DFT results

zinc-blende gallium arsenide (space group F-43m, cubic) ((001) biaxial strain, ε = -1.5%) was studied in Tersoff (force field), where its cell volume per atom equals 22 Å³ per atom. Experimentally, unstrained GaAs (F-43m) has a volume of 22.59 Å³/atom (diffraction).